When orthorhombic indium phosphate (space group Pnma) is calculated with HSE06, the formation energy is -2.12 eV per atom. We ran r2SCAN on C54 titanium disilicide and found that its formation energy is -0.52 eV per atom. Experimentally, it has a formation enthalpy of -170 kJ/mol (give or take 0.029, by high-temperature calorimetry). We ran r2SCAN on Hf2Ta2O9 (space group Ima2) and found that its formation energy is -3.39 eV per atom. We ran r2SCAN on orthorhombic KAs (space group P2₁2₁2₁) and found that its formation energy is -0.59 eV per atom. In the lab, it shows a formation enthalpy of -102.9 kJ/mol (298 K). When tetragonal Ba₄LaIn₂HfO₁₀ (space group P4/mmm) is calculated with r2SCAN, the formation energy is -2.87 eV per atom. When tetragonal Sc₄SnSe₃ (space group P4/nmm) is calculated with r2SCAN+rVV10, the formation energy is -1.50 eV per atom. We ran r2SCAN+rVV10 on Cs3BiO (space group Cm) and found that its formation energy is -0.98 eV per atom. We ran r2SCAN on NaSrHO (space group Amm2) and found that its formation energy is -1.59 eV per atom. When cubic antiperovskite Mg₃SbN is calculated with r2SCAN+rVV10, the formation energy is -0.78 eV per atom. We ran r2SCAN on orthorhombic Y₂ZrO₅ (space group Pnma) and found that its formation energy is -3.82 eV per atom. When Cu2Ti4O9 (space group P-1) (no spin) is calculated with r2SCAN, the formation energy is -2.70 eV per atom. When MgSb2O6 (space group P42/mnm) is calculated with r2SCAN, the formation energy is -1.95 eV per atom. Experimentally, it has a formation enthalpy of -1733 kJ/mol (at 298 K, from the Gibbs energy and entropy). When monoclinic Ba₁₉Se₂₁ (space group C2/m) is calculated with r2SCAN+rVV10, the formation energy is -2.26 eV per atom. We ran r2SCAN+U+rVV10 on trigonal Ba₂NiF₆ (space group P3̄m1) and found that its formation energy is -3.61 eV per atom. We ran r2SCAN on cubic Ca₃Al₂Ge₃O₁₂ (space group Ia3̄d) and found that its formation energy is -2.78 eV per atom. We ran HSE06 on triclinic Na₁₈PtV₅Cl₃₆ (space group P1̄) and found that its formation energy is -1.78 eV per atom. We ran r2SCAN+rVV10 on orthorhombic Rb₂Zn₃S₄ (space group Ibam) and found that its formation energy is -1.16 eV per atom. When orthorhombic V₃Ni₁₃Zn₂ (space group Cmmm) is calculated with r2SCAN, the formation energy is -0.18 eV per atom. When tetragonal Ba₄Hf₂C₂O₇ (space group P4/nmm) is calculated with r2SCAN, the formation energy is -2.80 eV per atom. We ran r2SCAN on cubic trinickel silicide (space group Pm3̄m) and found that its formation energy is -0.43 eV per atom. Experiment gives Ni3Si (Pm-3m) a formation enthalpy of -149 kJ/mol (298 K). We ran r2SCANh on triclinic PbCu₁₆In₈B₇Se₃₁Cl (space group P1) and found that its formation energy is -0.41 eV per atom. We ran r2SCAN on LaAg4Sc3S8 (space group P3m1) and found that its formation energy is -1.44 eV per atom. We ran r2SCAN+rVV10 on hexagonal Mg₂InAsTe₂ (space group P6₃mc) and found that its formation energy is -0.78 eV per atom. When monoclinic CuScS₂ (space group C2/m) is calculated with r2SCAN, the formation energy is -1.50 eV per atom. We ran r2SCAN on rhombohedral Sc₂PS (space group R3̄m) and found that its formation energy is -1.97 eV per atom. We ran r2SCAN+rVV10 on Cs6C32Te9 (space group Pmm2) and found that its formation energy is -0.25 eV per atom. When monoclinic AlMoO₃ (space group P2₁/m) is calculated with r2SCAN+U, the formation energy is -2.57 eV per atom. When tetragonal ThMgAl₄₈Si₁₀ (space group P4/m) is calculated with r2SCAN, the formation energy is 0.12 eV per atom. We ran r2SCAN on tetragonal HfTa₂Au (space group P4/nmm) and found that its formation energy is -0.24 eV per atom. When orthorhombic Ge₂Ta₂O₇ (space group Cmc2₁) is calculated with r2SCAN+rVV10, the formation energy is -2.34 eV per atom. When monoclinic FeNi₃Pd₂ (space group C2/m) is calculated with r2SCAN, the formation energy is -0.01 eV per atom. We ran r2SCAN on rhombohedral Ba₄TiTe₂O₁₂ (space group R3̄m) and found that its formation energy is -2.48 eV per atom.